GdGaAl₂₂Ge₆O₄₈ in P1 / r²SCAN (remark: the magnetic order is undecided) / highest magnetic moment on any atom 6.80 Bohr magnetons / saturation magnetisation μ_0M_s 0.10 T / magnetic energy difference ΔE = E_other − EFM (lowest-energy other order) 0.0 meV per magnetic atom
cesium nickel palladium telluride (Cs₂Ni₃PdTe₄) in C222 / r²SCAN (remark: the magnetic order is undecided) / highest magnetic moment on any atom 0.87 Bohr magnetons / saturation magnetisation μ_0M_s 0.13 T / magnitude of the spin polarization at the Fermi level 2 % / magnetic energy difference ΔE = E_other − EFM (lowest-energy other order) 0.0 meV per magnetic atom
calcium manganese nitride (Ca₂MnN₂) in C2/m / r²SCAN / highest magnetic moment on any atom 2.07 Bohr magnetons / saturation magnetisation μ_0M_s 0.00 T / magnetic energy difference ΔE = E_other − EFM (lowest-energy other order) -203 meV per magnetic atom
Ca8PbCu7F32 in P2 / r2SCAN+U (remark: the magnetic order is undecided) / highest magnetic moment on any atom 0.80 Bohr magnetons / saturation magnetisation μ_0M_s 0.09 T / magnetic energy difference ΔE = E_other − EFM (lowest-energy other order) 0.0 meV per magnetic atom
titanium silver carbide (Ti₂AgC) in P4/nmm / r²SCAN / highest magnetic moment on any atom 0.55 Bohr magnetons / saturation magnetisation μ_0M_s 0.00 T / magnitude of the spin polarization at the Fermi level 0.00 % / magnetic energy difference ΔE = E_other − EFM (lowest-energy other order) -19.6 meV per magnetic atom
lutetium carbide (Lu₃C₂) in C2/m / r²SCAN (remark: the magnetic order is undecided) / highest magnetic moment on any atom 0.10 Bohr magnetons / saturation magnetisation μ_0M_s 0.12 T / magnitude of the spin polarization at the Fermi level 54 %
NiPt₂Ag₂ intermetallic in I4/mmm / r²SCAN / highest magnetic moment on any atom 1.09 Bohr magnetons / saturation magnetisation μ_0M_s 0.00 T / magnitude of the spin polarization at the Fermi level 0.00 % / magnetic energy difference ΔE = E_other − EFM (lowest-energy other order) -7 meV per magnetic atom
BaCa2Ru2O7 in Cmc21 / r²SCAN (remark: the magnetic order is undecided) / highest magnetic moment on any atom 1.10 Bohr magnetons / saturation magnetisation μ_0M_s 0.30 T / magnitude of the spin polarization at the Fermi level 100 % / magnetic energy difference ΔE = E_other − EFM (lowest-energy other order) 0.0 meV per magnetic atom
manganese gallium carbide (Mn₂GaC) in R3̄m / r²SCAN / highest magnetic moment on any atom 2.36 Bohr magnetons / saturation magnetisation μ_0M_s 0.00 T / magnitude of the spin polarization at the Fermi level 0.00 % / magnetic energy difference ΔE = E_other − EFM (lowest-energy other order) -47 meV per magnetic atom [observed: Mn2GaC (P63/mmc): ordered moment = 1.51 μB (film, 150 nm, for Mn, 300 K, neutron diffraction)]
MnFe₄NiAl₄ intermetallic in R3m / r²SCAN / highest magnetic moment on any atom 3.31 Bohr magnetons / saturation magnetisation μ_0M_s 1.22 T / magnitude of the spin polarization at the Fermi level 50 % / magnetic energy difference ΔE = E_other − EFM (lowest-energy other order) 13 meV per magnetic atom
bismuth nickel gallium oxide (Bi₁₂NiGa₁₁O₄₈) in Cmmm / HSE06 / highest magnetic moment on any atom 0.96 Bohr magnetons / saturation magnetisation μ_0M_s 0.01 T
Ti15S28 in P321 / r2SCAN+rVV10 (remark: the magnetic order is undecided) / highest magnetic moment on any atom 0.14 Bohr magnetons / saturation magnetisation μ_0M_s 0.00 T / magnitude of the spin polarization at the Fermi level 2 % / magnetic energy difference ΔE = E_other − EFM (lowest-energy other order) 0.0 meV per magnetic atom
cobalt zinc silicide (Co₂ZnSi) in P4/mmm / r²SCAN / highest magnetic moment on any atom 0.63 Bohr magnetons / saturation magnetisation μ_0M_s 0.00 T / magnitude of the spin polarization at the Fermi level 0.00 % / magnetic energy difference ΔE = E_other − EFM (lowest-energy other order) -13 meV per magnetic atom
Ni₃Pt₁₃Cu₂ intermetallic in Cmmm / r²SCAN (remark: the magnetic order is undecided) / highest magnetic moment on any atom 1.10 Bohr magnetons / saturation magnetisation μ_0M_s 0.25 T / magnitude of the spin polarization at the Fermi level 13 % / magnetic energy difference ΔE = E_other − EFM (lowest-energy other order) 2 meV per magnetic atom
ytterbium cobalt silicide (YbCoSi) in Pnma / r²SCAN / highest magnetic moment on any atom 1.02 Bohr magnetons / saturation magnetisation μ_0M_s 0.00 T / magnitude of the spin polarization at the Fermi level 0.00 % / magnetic energy difference ΔE = E_other − EFM (lowest-energy other order) -37 meV per magnetic atom
beta-CrPO₄ / r²SCAN / highest magnetic moment on any atom 2.39 Bohr magnetons / saturation magnetisation μ_0M_s 0.00 T / magnetic energy difference ΔE = E_other − EFM (lowest-energy other order) -12 meV per magnetic atom [observed: ordered moment = 2.5 μB (β, CrVO4 type, for Cr, neutron diffraction)]